Calculated properties

Task: estimate the SOGGA11-X result for OsGa2 in Fddd.
Answer: calculated minimum vertical band gap 3.324 eV

Q: What does vdW-DF3-opt2 give for Cr2Ga in I4/mcm?
A: The electronic DOS in a window of about ±0.2 eV centered on the Fermi energy is 1.056 states/eV per atom.

Task: estimate the rev-vdW-DF2 result for TaSn2S2Se4 in P3m1.
Answer: enthalpy of formation -0.52 eV/atom

In experiments on Cr3Pt (Pm-3n), the volume is 13.03 Å³/atom (diffraction).
Q: What does SevenNet-0 (machine-learned potential) give for A15 Cr3Pt in Pm-3n?
A: The V/N is 12.8 A^3/atom.